With EAM (force field), we obtain for Ni3Au3Al2 (R3m) (at 20 GPa) a V/N of 12.9 A^3/atom.

With GGA-PBEsol, we obtain for HfN4Nb3 (Imm2, orthorhombic) (under biaxial strain of +1% in the (100) plane) a V/N of 10.8 A^3/atom.

Calculations on fct CoPt with GGA-PBEsol yield a unit-cell parameter a of 2.657 Å, a c-axis length of 3.658 Å, a crystal density of 16.33 g/cm^3 and a mean NN distance of 2.622 Å. When it is measured, a = 2.691, c = 3.684 Å (diffraction). When CoPt (phase not stated) is measured, the density is 15.7 g/cm³ (X-ray density).

Calculations on RbCuTiN2 (P-4m2) with GGA-PBE (remark: doubtful: it includes the strain energy of another functional's geometry) yield an E_form of -0.71 eV per atom.

Calculations on ordered HgS0.25Se0.25Te0.5 (Pm, monoclinic) with PET-OMat-S+D3(BJ) (machine-learned potential) yield a V/N of 31.4 A^3/atom.

With revTPSS, we obtain for PbMgSeTe (P3m1) a V/N of 35.0 A^3/atom.

With WC, we obtain for CuF4Ni (Cmmm, orthorhombic) a magnetic moment of 0.50 μB/atom.

With GGA-PBEsol, we obtain for silver orthovanadate (Ag3VO4) (C2/c, monoclinic) ((001) plane strained biaxially by -2.25%, remaining dimensions unchanged) a softest optical mode frequency at q = 0 (negative if unstable) of 43.27 1/cm.

With MACE-MPA-0 (machine-learned potential), we obtain for ordered Ba0.5Sr0.5ZrO3 (Amm2, orthorhombic) (under biaxial strain of +1.6% in the (100) plane) a V/N of 15.5 A^3/atom.

Calculations on zinc-blende indium monoarsenide (F-43m, cubic) ((001) plane strained biaxially by +2%, remaining dimensions unchanged) with GGA-PBE yield an elastic strain energy of 6.740 meV atom⁻¹ and an average in-plane stress (tensile positive) of 2.001 GPa.

Calculations on Zn2HgSeTe2 (I-4m2) with r²SCAN yield a modulus of rigidity (Hill average) of 21.19 GPa, an aggregate Young's modulus Y (VRH) of 55.72 GPa, a stiffness matrix element C11 of 84.20 GPa, a stiffness matrix element C12 of 25.18 GPa and a stiffness matrix element C13 of 41.32 GPa.

With PBE+D3, we obtain for SnSiC2 (P-4m2) (-3% biaxial strain in the (110) plane) (remark: doubtful) a calculated bandgap energy of 0.89 eV.

Calculations on N6Ti5Zr (C2/m, monoclinic) (uniaxial strain ∥ [100]: +1.5%) with LDA yield a density of electronic states g(E) within roughly 0.4 eV on either side of the Fermi level of 0.413 states/eV per atom.

With GGA-PBEsol, we obtain for trigonal Te (P3121) (-2.25% uniaxial strain along [11-20]) a unit-cell parameter a of 4.307 Å, a c-axis length of 6.002 Å, a crystal density of 6.689 g/cm^3, a mean NN distance of 2.913 Å, a shortest Te–neighbor distance in the first coordination shell of 2.911 Å and a maximum distance from Te to its first-shell neighbors of 2.918 Å. In the lab, unstrained Te (P3121) shows a = 4.45, c = 5.93 Å (298 K). In the lab, unstrained Te (hexagonal-rhombohedral, metallic, P3121) shows a density of 6.24 g/cm³.

With HSE06@PBE, we obtain for Cl2Sr2Te (Ibam, orthorhombic) a calculated bandgap energy of 3.36 eV.

Calculations on InScZnO4 (R3m) (+2% uniaxial strain along [11-20]) with SevenNet-l3i5 (machine-learned potential) yield a V/N of 13.2 A^3/atom.